We ran DFT-PBEsol on LiTaO3 (R-3c) and found that its elastic stiffness coefficient c33 is 283.5 GPa and its elastic stiffness coefficient c44 is 113.0 GPa. When ScAlN2 (P4/mmm) is calculated with DFT-PBE, the elastic stiffness coefficient c33 is 372.7 GPa, the elastic stiffness coefficient c44 is 198.9 GPa, the ν_H is 0.188, the aggregate compressional wave velocity V_P is 10.36 km/s, the polycrystalline shear wave velocity is 6.420 km/s and the θ_D^el is 973.2 K. When Mg2SnGeO6 (R3) is calculated with DFT-PBE, the elastic stiffness coefficient c33 is 277.5 GPa, the elastic stiffness coefficient c44 is 81.80 GPa, the ν_H is 0.268, the aggregate compressional wave velocity V_P is 7.208 km/s, the polycrystalline shear wave velocity is 4.056 km/s and the θ_D^el is 608.1 K. When TaN (P63mc) is calculated with DFT-PBEsol, the elastic stiffness coefficient c33 is 559.4 GPa, the elastic stiffness coefficient c44 is 51.49 GPa, the ν_H is 0.378, the aggregate compressional wave velocity V_P is 5.336 km/s, the polycrystalline shear wave velocity is 2.361 km/s and the θ_D^el is 339.1 K. When ordered W0.5Mo0.5Te2 (P-6m2) is calculated with rVV10, the elastic stiffness coefficient c33 is 50.24 GPa, the elastic stiffness coefficient c44 is 16.74 GPa and the ν_H is 0.222. We ran DFT-PBEsol on YGaN2 (P3m1) and found that its elastic stiffness coefficient c33 is 179.5 GPa, its elastic stiffness coefficient c44 is 30.04 GPa, its ν_H is 0.368, its aggregate compressional wave velocity V_P is 5.804 km/s, its polycrystalline shear wave velocity is 2.650 km/s and its θ_D^el is 363.6 K. We ran DFT-r2SCAN on trigonal Te (P3121) (remark: doubtful: it relaxed to a cell whose proportions differ from the given one's by over 8%) and found that its elastic stiffness coefficient c33 is 60.48 GPa, its elastic stiffness coefficient c44 is 24.12 GPa, its ν_H is 0.218, its aggregate compressional wave velocity V_P is 2.317 km/s, its polycrystalline shear wave velocity is 1.391 km/s and its θ_D^el is 138.6 K. Experimentally, it has a C33 of 70.8 GPa (trigonal, single crystal, 298 K), a C44 of 32.7 GPa (trigonal, single crystal, 298 K), a Poisson's ratio of 0.33 (hexagonal), a longitudinal speed of sound of 2610 m/s, or 2.61 km/s, a transverse speed of sound of 1.41 km/s (polycrystal, 98% dense, ultrasonic pulse-echo) and a Debye temperature of 153 K (low temperature limit). We ran DFT-r2SCAN on AcN (P63mc) and found that its elastic stiffness coefficient c33 is 79.61 GPa, its elastic stiffness coefficient c44 is 30.17 GPa, its ν_H is 0.396, its aggregate compressional wave velocity V_P is 3.602 km/s, its polycrystalline shear wave velocity is 1.496 km/s and its θ_D^el is 172.5 K. We ran DFT (LDA) on ordered ZnSe0.5Te0.5 (R3m) and found that its elastic stiffness coefficient c33 is 113.9 GPa, its elastic stiffness coefficient c44 is 24.54 GPa, its ν_H is 0.302, its aggregate compressional wave velocity V_P is 4.172 km/s, its polycrystalline shear wave velocity is 2.223 km/s and its θ_D^el is 254.4 K. We ran DFT-PBEsol on Bi2O2Se (I4/mmm) and found that its elastic stiffness coefficient c33 is 126.2 GPa and its elastic stiffness coefficient c44 is 19.12 GPa. When KCuO (I4/mmm) is calculated with DFT-PBEsol, the elastic stiffness coefficient c33 is 63.71 GPa, the elastic stiffness coefficient c44 is 8.44 GPa, the ν_H is 0.314, the aggregate compressional wave velocity V_P is 3.992 km/s, the polycrystalline shear wave velocity is 2.080 km/s and the θ_D^el is 258.1 K. When ordered In0.25Ga0.75P (P3m1) is calculated with DFT-PBE, the elastic stiffness coefficient c33 is 160.5 GPa, the elastic stiffness coefficient c44 is 35.69 GPa, the ν_H is 0.245, the H_V (empirical estimate) is 6.550 GPa, the aggregate compressional wave velocity V_P is 5.537 km/s and the polycrystalline shear wave velocity is 3.220 km/s. When BaSrSbCl (P4/mmm) (on the lattice of BaSrAsCl) is calculated with DFT-r2SCAN, the elastic stiffness coefficient c33 is 147.1 GPa, the elastic stiffness coefficient c44 is 9.81 GPa and the ν_H is 0.302. We ran DFT-PBEsol on ordered Ga0.75Al0.25N (P3m1) and found that its elastic stiffness coefficient c33 is 380.8 GPa, its elastic stiffness coefficient c44 is 94.19 GPa, its ν_H is 0.260, its H_V (empirical estimate) is 16.55 GPa, its aggregate compressional wave velocity V_P is 7.885 km/s and its polycrystalline shear wave velocity is 4.489 km/s. We ran DFT-PBE on wurtzite AlAs (P63mc) and found that its elastic stiffness coefficient c33 is 141.3 GPa and its elastic stiffness coefficient c44 is 31.67 GPa. We ran rev-vdW-DF2 on 1T-HfSe2 (P-3m1) and found that its elastic stiffness coefficient c33 is 38.79 GPa and its elastic stiffness coefficient c44 is 11.27 GPa. When SnSi5C3Ge3 (P3m1) is calculated with GFN1-xTB (tight binding), the elastic stiffness coefficient c33 is 215.9 GPa and the elastic stiffness coefficient c44 is 27.41 GPa. We ran DFT-PBEsol on K3Mo2O7Cl (P63/mmc) and found that its elastic stiffness coefficient c33 is 83.81 GPa, its elastic stiffness coefficient c44 is 8.64 GPa, its ν_H is 0.327, its aggregate compressional wave velocity V_P is 3.634 km/s, its polycrystalline shear wave velocity is 1.841 km/s and its θ_D^el is 233.7 K. We ran DFT-r2SCAN on CdTiO3 (R3c) and found that its elastic stiffness coefficient c33 is 179.3 GPa, its elastic stiffness coefficient c44 is 56.25 GPa, its ν_H is 0.305, its aggregate compressional wave velocity V_P is 6.265 km/s, its polycrystalline shear wave velocity is 3.319 km/s and its θ_D^el is 492.1 K. When CdTiO3 (perovskite structure, Pnma) is measured, the longitudinal speed of sound is 7.22 km/s (polycrystal, bulk density 6.331 g/cm3) and the transverse speed of sound is 3.93 km/s (polycrystal, bulk density 6.331 g/cm3). We ran DFT-PBE on LiNbO3-type MgTiO3 (R3c) and found that its elastic stiffness coefficient c33 is 249.2 GPa, its elastic stiffness coefficient c44 is 63.49 GPa, its ν_H is 0.288, its aggregate compressional wave velocity V_P is 8.242 km/s, its polycrystalline shear wave velocity is 4.496 km/s and its θ_D^el is 682.1 K. In the lab, MgTiO3 (R-3) shows a Debye temperature of 687 K (from elastic constants, from the density and sound velocities measured by Liebermann). In the lab, MgTiO3 (ilmenite structure, R-3) shows a longitudinal speed of sound of 8.38 km/s (polycrystal) and a transverse speed of sound of 4.49 km/s (polycrystal). When Y2InN3 (P-3m1) is calculated with DFT-r2SCAN, the elastic stiffness coefficient c33 is 324.2 GPa, the elastic stiffness coefficient c44 is 84.14 GPa, the ν_H is 0.261, the aggregate compressional wave velocity V_P is 6.751 km/s, the polycrystalline shear wave velocity is 3.838 km/s and the θ_D^el is 527.8 K. When IrO2 (P42/mnm) is calculated with rev-vdW-DF2, the elastic stiffness coefficient c33 is 638.3 GPa, the elastic stiffness coefficient c44 is 112.2 GPa and the ν_H is 0.334. When Al3As2Sb (P3m1) is calculated with DFT-PBEsol, the elastic stiffness coefficient c33 is 126.9 GPa, the elastic stiffness coefficient c44 is 30.39 GPa, the ν_H is 0.270, the H_V (empirical estimate) is 5.256 GPa, the aggregate compressional wave velocity V_P is 5.321 km/s and the polycrystalline shear wave velocity is 2.985 km/s. We ran AM05 on Cu2InGaO4 (P-3m1) and found that its elastic stiffness coefficient c33 is 405.7 GPa, its elastic stiffness coefficient c44 is 23.23 GPa, its ν_H is 0.360, its aggregate compressional wave velocity V_P is 5.626 km/s, its polycrystalline shear wave velocity is 2.630 km/s and its θ_D^el is 381.4 K.